According to PBE, hcp Nb in P63/mmc has a mass per unit volume of 8.296 g/cm³, an average nearest-neighbor distance of 2.863 Å, an a of 2.863 Å, a lattice constant c of 5.241 Å and an average bond length from Nb to its 12 closest atoms of 2.980 Å. In experiments on Nb (cubic, Im-3m), the density is 8.57 g/cm³ (298 K).
According to PBE, the scandium lutetium oxide ScLuO3 in P3m1 has a mass per unit volume of 7.404 g/cm³, an average nearest-neighbor distance of 2.159 Å, an a of 3.484 Å, a lattice constant c of 5.715 Å and an average bond length from Sc to its 7 closest atoms of 2.270 Å.
According to PBE, ordered In0.75Al0.25As0.5P0.5 in Amm2 ((1,1) superlattice) has a mass per unit volume of 4.591 g/cm³, an average nearest-neighbor distance of 2.525 Å, an a of 4.217 Å, a lattice parameter b of 8.403 Å, a lattice constant c of 11.91 Å and an average bond length from P to its 4 closest atoms of 2.549 Å.
At the PBEsol level, FeSeS in Pmn21 (remark: doubtful) shows a mass per unit volume of 6.412 g/cm³ and a lattice parameter b of 4.553 Å.
According to r2SCAN, the gold copper tin antimonide Au3CuSn2Sb2 in P2 ((2,2) superlattice) has a mass per unit volume of 10.54 g/cm³, an average nearest-neighbor distance of 2.743 Å, an a of 5.448 Å, a lattice parameter b of 8.716 Å, a lattice constant c of 7.533 Å and a lattice parameter β (conventional cell) of 90.39 °.
At the r2SCAN level, ZnPbHg2S2Te2 in P3m1 ((2,2) superlattice) shows a mass per unit volume of 6.710 g/cm³, an average nearest-neighbor distance of 2.637 Å, an a of 4.294 Å, a lattice constant c of 30.78 Å, a mean nearest-neighbour distance of Zn of 2.374 Å and a mean nearest-neighbour distance of Pb of 3.034 Å.
According to PBEsol, the cadmium boride CdB in P63/mmc has a mass per unit volume of 6.904 g/cm³, an average nearest-neighbor distance of 2.136 Å, an a of 4.617 Å, a lattice constant c of 3.211 Å and an average bond length from Cd to its 3 closest atoms of 2.666 Å.
According to PBE, ordered In0.5Ga0.5As0.25Sb0.75 in Pmm2 has a mass per unit volume of 5.332 g/cm³, an average nearest-neighbor distance of 2.667 Å, an a of 4.454 Å, a lattice parameter b of 8.949 Å, a lattice constant c of 6.323 Å and an average bond length from Ga to its 4 closest atoms of 2.675 Å.
According to PBE, MnP-type PtGe in Pnma has a mass per unit volume of 13.20 g/cm³, an average nearest-neighbor distance of 2.510 Å, an a of 5.823 Å, a lattice parameter b of 3.743 Å, a lattice constant c of 6.181 Å and an average bond length from Pt to its 10 closest atoms of 2.774 Å. In the lab, it shows a = 5.732, b = 3.701, c = 6.088 Å (diffraction, on the paper's own axes).
According to PBEsol, the titanium chromium nitride TiCrN2 in P4/mmm ((3,3) superlattice) (remark: not the ground state) has a mass per unit volume of 5.968 g/cm³, an average nearest-neighbor distance of 2.029 Å, an a of 2.936 Å, a lattice constant c of 12.38 Å, an average bond length from Ti to its 6 closest atoms of 2.085 Å and an average bond length from Cr to its 6 closest atoms of 2.061 Å.
According to PBEsol, YAl2SiGe in P-3m1 ((2,2) superlattice) has a mass per unit volume of 4.052 g/cm³, an average nearest-neighbor distance of 2.593 Å, an a of 4.205 Å, a lattice constant c of 13.04 Å, an average bond length from Ge to its 4 closest atoms of 2.532 Å and an average bond length from Si to its 4 closest atoms of 2.499 Å.
According to r2SCAN, H2CaCdO2Cl2 in P3m1 (2 + 2 superlattice) has a mass per unit volume of 3.453 g/cm³, an average nearest-neighbor distance of 1.730 Å, an a of 3.780 Å, a lattice constant c of 20.01 Å, an average bond length from Cd to its 3 closest atoms of 2.295 Å and an average bond length from Ca to its 3 closest atoms of 2.309 Å.
According to r2SCAN, the Y-Ag-Mg compound YAgMg in P63/mmc has a mass per unit volume of 5.308 g/cm³, an average nearest-neighbor distance of 2.983 Å, an a of 4.907 Å, a lattice constant c of 6.634 Å and an average bond length from Mg to its 10 closest atoms of 3.151 Å.
According to PBEsol, the Mn-Fe-Co-Ni compound MnFeCo2Ni2 in P4mm ((1,1) superlattice) (remark: doubtful) has a mass per unit volume of 9.186 g/cm³, an average nearest-neighbor distance of 2.421 Å, an a of 2.438 Å, a lattice constant c of 10.52 Å, an average bond length from Fe to its 12 closest atoms of 2.469 Å and an average bond length from Mn to its 12 closest atoms of 2.432 Å.
At the PBEsol level, HgAl2S4 in I-4 shows a mass per unit volume of 4.104 g/cm³, an average nearest-neighbor distance of 2.304 Å, an a of 5.508 Å, a lattice constant c of 10.21 Å and an average bond length from Al to its 4 closest atoms of 2.264 Å. Measurements on HgAl2S4 (I-4) find a density of 4 g/cm³ and a = 5.488, c = 10.26 Å (defect chalcopyrite, 298 K).
At the PBE level, ordered Ba0.5Sr0.5HfO3 in P4/mmm shows a mass per unit volume of 7.764 g/cm³, an average nearest-neighbor distance of 2.248 Å, an a of 4.170 Å, a lattice constant c of 8.339 Å and an average bond length from Hf to its 6 closest atoms of 2.085 Å.
At the PBE level, ordered In0.25Ga0.25Al0.5N in Pm ((1,1) superlattice) shows a mass per unit volume of 5.032 g/cm³, an average nearest-neighbor distance of 1.936 Å, an a of 5.266 Å, a lattice parameter b of 3.246 Å, a lattice constant c of 5.687 Å and a lattice parameter β (conventional cell) of 90.18 °.
According to PBEsol, AlGaCO in R3m (1 + 1 superlattice) has a mass per unit volume of 4.336 g/cm³, an average nearest-neighbor distance of 1.930 Å, an a of 3.244 Å, a lattice constant c of 15.72 Å, an average bond length from Ga to its 4 closest atoms of 2.018 Å and an average bond length from Al to its 4 closest atoms of 1.953 Å.
According to PBEsol, ordered PbTe0.5Se0.5 in P4/nmm has a mass per unit volume of 8.318 g/cm³, an average nearest-neighbor distance of 3.064 Å, an a of 4.444 Å, a lattice constant c of 12.56 Å and an average bond length from Te to its 6 closest atoms of 3.176 Å.
According to PBE, ordered Al0.5Ga0.5P0.75As0.25 in Pm ((2,2) superlattice) has a mass per unit volume of 3.484 g/cm³, an average nearest-neighbor distance of 2.395 Å, an a of 7.872 Å, a lattice parameter b of 3.935 Å, a lattice constant c of 11.12 Å and a lattice parameter β (conventional cell) of 90.00 °.
At the r2SCAN level, ideal beta-cristobalite GeO2 shows a mass per unit volume of 2.788 g/cm³, an average nearest-neighbor distance of 1.717 Å, an a of 7.929 Å and an average bond length from Ge to its 4 closest atoms of 1.717 Å. In experiments on GeO2 (amorphous), the density is 3.64 g/cm³.
At the PBE level, ordered Al0.5Ga0.5N in Pmn21 ((4,4) superlattice) shows a mass per unit volume of 4.623 g/cm³, an average nearest-neighbor distance of 1.924 Å, an a of 3.163 Å, a lattice parameter b of 12.67 Å, a lattice constant c of 4.472 Å and an average bond length from Al to its 4 closest atoms of 1.916 Å.
According to PBEsol, the Mn-Co-Pt-Ni compound MnCoPtNi in P4mm has a mass per unit volume of 12.37 g/cm³, an average nearest-neighbor distance of 2.507 Å, an a of 2.649 Å, a lattice constant c of 7.031 Å and an average bond length from Co to its 12 closest atoms of 2.571 Å.
At the PBE level, ordered CoNiSi0.5Ge1.5 in P1 ((2,2) superlattice) shows a mass per unit volume of 7.622 g/cm³, an average nearest-neighbor distance of 2.327 Å, an a of 5.346 Å, a lattice parameter b of 5.952 Å, a lattice constant c of 6.589 Å and an average bond length from Ni to its 10 closest atoms of 2.578 Å.